DFT results

crystal	space group	theory	remark	result	observed
AlLu<sub>3</sub>N	Pm-3m	r2SCAN meta-GGA	-	Poisson's ratio from the Hill-averaged bulk and shear moduli 0.195; polycrystalline longitudinal elastic wave velocity v<sub>l</sub> 4.773 km/s; isotropic aggregate V<sub>S</sub> 2.939 km/s; Debye temperature derived from elastic moduli 357.3 K	-
PtTa	Pmma	DFT (PBEsol)	-	Poisson's ratio from the Hill-averaged bulk and shear moduli 0.305; polycrystalline longitudinal elastic wave velocity v<sub>l</sub> 4.691 km/s; isotropic aggregate V<sub>S</sub> 2.486 km/s; Debye temperature derived from elastic moduli 328.6 K	-
IrCaRbH<sub>6</sub>	F-43m	DFT (PBEsol)	-	Poisson's ratio from the Hill-averaged bulk and shear moduli 0.381; polycrystalline longitudinal elastic wave velocity v<sub>l</sub> 3.274 km/s; isotropic aggregate V<sub>S</sub> 1.433 km/s; Debye temperature derived from elastic moduli 207.6 K	-
Mn<sub>2</sub>VNb	Fm-3m	DFT-LDA	-	Poisson's ratio from the Hill-averaged bulk and shear moduli 0.316; polycrystalline longitudinal elastic wave velocity v<sub>l</sub> 6.944 km/s; isotropic aggregate V<sub>S</sub> 3.599 km/s; Debye temperature derived from elastic moduli 518.9 K	-
MnFr<sub>2</sub>Cl<sub>6</sub>	Fm-3m	DFT (PBEsol)	-	Poisson's ratio from the Hill-averaged bulk and shear moduli 0.282; polycrystalline longitudinal elastic wave velocity v<sub>l</sub> 2.084 km/s; isotropic aggregate V<sub>S</sub> 1.148 km/s; Debye temperature derived from elastic moduli 122.2 K	-
Ra2HgSeO6	Fm-3m	DFT (PBEsol)	-	Poisson's ratio from the Hill-averaged bulk and shear moduli 0.404	-
NiBa<sub>2</sub>SeO<sub>6</sub>	Fm-3m	HSE06 hybrid DFT	not the ground state	Poisson's ratio from the Hill-averaged bulk and shear moduli 0.268; polycrystalline longitudinal elastic wave velocity v<sub>l</sub> 5.899 km/s; isotropic aggregate V<sub>S</sub> 3.321 km/s; Debye temperature derived from elastic moduli 474.6 K	-
Cu<sub>2</sub>BeCl<sub>4</sub>	I-42m	DFT (PBEsol)	doubtful: two programs disagree under PBEsol	Poisson's ratio from the Hill-averaged bulk and shear moduli 0.319; polycrystalline longitudinal elastic wave velocity v<sub>l</sub> 3.891 km/s	-
NaCs<sub>3</sub>S	Pm-3m	DFT (PBEsol)	-	Poisson's ratio from the Hill-averaged bulk and shear moduli 0.273; polycrystalline longitudinal elastic wave velocity v<sub>l</sub> 2.398 km/s; isotropic aggregate V<sub>S</sub> 1.339 km/s; Debye temperature derived from elastic moduli 112.5 K	-
Rh<sub>3</sub>Ru	Cmmm	DFT (PBEsol)	-	Poisson's ratio from the Hill-averaged bulk and shear moduli 0.245; polycrystalline longitudinal elastic wave velocity v<sub>l</sub> 6.671 km/s; isotropic aggregate V<sub>S</sub> 3.876 km/s; Debye temperature derived from elastic moduli 538.4 K	Rh0.75Ru0.25 (alloy, Fm-3m): Debye temperature 396.9 K (calorimetric, from 1.4 to 4.2 K data, low-temperature specific heat)
Rh	-	DFT (PBEsol)	-	Poisson's ratio from the Hill-averaged bulk and shear moduli 0.248; polycrystalline longitudinal elastic wave velocity v<sub>l</sub> 6.514 km/s; isotropic aggregate V<sub>S</sub> 3.771 km/s; Debye temperature derived from elastic moduli 523.4 K	Poisson's ratio 0.26 (polycrystal, 295 K), longitudinal speed of sound 6.194 km/s (298 K), transverse speed of sound 3470 m/s, Debye temperature 478 K (from elastic constants)
Sn<sub>4</sub>O	Pm-3m	HSE06 hybrid DFT	-	Poisson's ratio from the Hill-averaged bulk and shear moduli 0.390; polycrystalline longitudinal elastic wave velocity v<sub>l</sub> 3.452 km/s; isotropic aggregate V<sub>S</sub> 1.467 km/s; Debye temperature derived from elastic moduli 173.3 K	-